DFT results

Task: estimate the GGA-PBE result for the strontium tantalum tin oxide Sr2TaSnO6 in P4/mmm, tetragonal.
Answer: volumetric mass density 6.636 g/cm³, avg. NN distance rNN 2.201 Å, lattice parameter a 4.134 Å, unit-cell edge length c 8.358 Å and avg. NN distance at the Sr site (12 neighbors) 2.936 Å

Task: estimate the Tersoff (force field) result for SiGe in P3m1 (remark: without LO-TO splitting).
Answer: ω_max(Γ) 504 cm^-1
In experiments on Si0.5Ge0.5 (diamond-type random alloy, Fd-3m), the highest zone-centre phonon is 490 cm⁻¹ (film, 300 K, Raman scattering).

Q: What does DFT-LDA give for intermetallic Ru2Ni in Fm-3m, cubic (on the lattice of Fe2Ni)?
A: The magnetic moment is 0.00 μB/atom.

Q: What does GGA-PBE give for a two-dimensional structure of GeBiSbTe4?
A: The calculated energy band gap is 0.30 eV.

Task: estimate the PET-OMat-S (machine-learned potential) result for the chromium aluminum boride Cr3AlB4 in Pmmm, orthorhombic.
Answer: formation enthalpy -0.44 eV/atom

Task: estimate the LAK result for Nb5MoC3As3 in P3m1, trigonal.
Answer: calculated energy band gap 0.00 eV

Q: What does r²SCAN give for K3SbCl6 in Fm-3m, cubic?
A: The V/N is 34.2 Å3/atom.

Q: What does PET-MAD-S 1.6 (machine-learned potential) give for the lanthanum oxide La2O3 in P-3m1, trigonal (+2.4% biaxial strain in the (10-10) plane) (remark: without LO-TO splitting)?
A: The ω_max(Γ) is 432 cm^-1.
As measured, unstrained La2O3 (P-3m1) has a highest zone-centre phonon of 408 cm⁻¹ (single crystal, Raman spectroscopy).

Task: estimate the GGA-PBEsol result for a two-dimensional structure of niobium selenide NbSe2 (remark: without LO-TO splitting).
Answer: ω_max(Γ) 306 cm^-1

Task: estimate the GGA-PBEsol result for Li2CdSiSe4 in I-4, tetragonal (-1.2% biaxial strain in the (001) plane).
Answer: lattice parameter a 5.840 Å, unit-cell edge length c 11.15 Å, volumetric mass density 4.105 g/cm³, avg. NN distance rNN 2.391 Å, shortest Se–neighbor distance in the first coordination shell 2.285 Å and maximum first-shell bond length around selenium 2.621 Å

Task: estimate the PW91 result for C15 ZrMn2 in Fd-3m.
Answer: magnetic moment 0.46 μB/atom

Task: estimate the PET-OMAD-S (machine-learned potential) result for NaCl-type NaBr (remark: without LO-TO splitting).
Answer: ω_max(Γ) 135 cm^-1
Measurements on NaBr (Fm-3m) find a highest zone-centre phonon of 135 cm⁻¹ (film, far-infrared transmission).

Task: estimate the HSEsol result for the rhodium oxide Rh3O4 in Fd-3m, cubic.
Answer: calculated energy band gap 1.86 eV

Q: What does GGA-PBEsol give for LaSc2S4Br in P4/mmm, tetragonal?
A: The softest optical mode frequency at q = 0 (negative if unstable) is 18.65 cm^-1.

Task: estimate the SevenNet-0 (machine-learned potential) result for the tantalum vanadium nitride TaV4N5 in R-3m, rhombohedral (at 8 GPa) (remark: doubtful: it relaxed to a cell whose proportions differ from the given one's by over 8%).
Answer: V/N 8.8 Å3/atom

Q: What does GGA-PBE give for the sodium strontium manganese arsenide NaSr2MnAs3 in Cm, monoclinic?
A: The magnetic moment is 0.08 μB/atom.

Q: What does MACE-MPA-0 (machine-learned potential) give for intermetallic Fe2PdPt3Ni2 in Pmmm, orthorhombic (remark: without LO-TO splitting)?
A: The ω_max(Γ) is 240 cm^-1.

Q: What does SevenNet-l3i5 (machine-learned potential) give for tetragonal NbRu?
A: The formation enthalpy is -0.18 eV/atom.

Task: estimate the Stillinger-Weber (force field) result for ordered Cd0.5Zn0.5Te in Pmc21, orthorhombic.
Answer: incompressibility 47 GPa

Task: estimate the HSE06@PBE result for the barium telluride BaTe3 in P-421m, tetragonal.
Answer: calculated smallest direct gap 1.333 eV

Q: What does PET-OMAD-S (machine-learned potential) give for Ag2TiWO6 in R3 (remark: without LO-TO splitting)?
A: The ω_max(Γ) is 871 cm^-1.

Task: estimate the DFT-LDA result for ordered VS0.5Se1.5 in P3m1, trigonal (-1% biaxial strain in the (0001) plane).
Answer: magnetic moment 0.14 μB/atom

Task: estimate the DFT-LDA result for Ga4P2AsSb in P-42m, tetragonal (remark: doubtful: the gap is so narrow that the bands may be inverted).
Answer: harmonic average of the effective mass of holes over crystal directions 0.082 mₑ

Task: estimate the r²SCAN result for In6P5As in C222 (+2.4% biaxial strain in the (001) plane).
Answer: maximum first-shell bond length around indium 2.641 Å and strain component in the direction normal to (001) -2.647 %

Task: estimate the r²SCAN result for a two-dimensional structure of cesium fluoride CsF.
Answer: ionisation energy 5.43 eV

Task: estimate the r²SCAN result for AuAl5S8 in F-43m.
Answer: harmonic average of the effective mass of holes over crystal directions 0.938 mₑ

Task: estimate the GGA-PBE result for LiCuHgI4 in P222.
Answer: incompressibility 13 GPa

Task: estimate the r²SCAN result for intermetallic CaHgBi in F-43m, cubic.
Answer: V/N 31.5 Å3/atom

Task: estimate the GFN1-xTB (tight binding) result for ordered Si0.5Sn0.5 in R-3m, rhombohedral.
Answer: elastic tensor component C44 12.66 GPa, isotropic Poisson ratio (VRH) 0.364, Vickers hardness (empirical model) 2.385 GPa, longitudinal sound speed in the polycrystalline material 4.001 km s⁻¹, speed of sound (shear waves, polycrystal) 1.852 km s⁻¹ and Debye temperature (elastic) 208.4 K

Q: What does DFT-LDA give for the zirconium niobium nitride Zr2Nb3N5 in R-3m, rhombohedral (at 20 GPa)?
A: The DOS within ~0.2 eV of EF is 0.381 states/eV per atom.

Q: What does PBE+D3(BJ) give for the tungsten molybdenum rhenium sulfide WMo2ReS8 in P-6m2, hexagonal?
A: The V/N is 17.2 Å3/atom.

Task: estimate the PBE+D3(BJ) result for 1T-TiSe2 in P-3m1, trigonal (at 1.5 GPa).
Answer: in-plane ρ0 × λ (⊥ c) 22.62 10⁻¹⁶ Ω m² and ρ × λ parallel to the c axis 46.41 10⁻¹⁶ Ω m²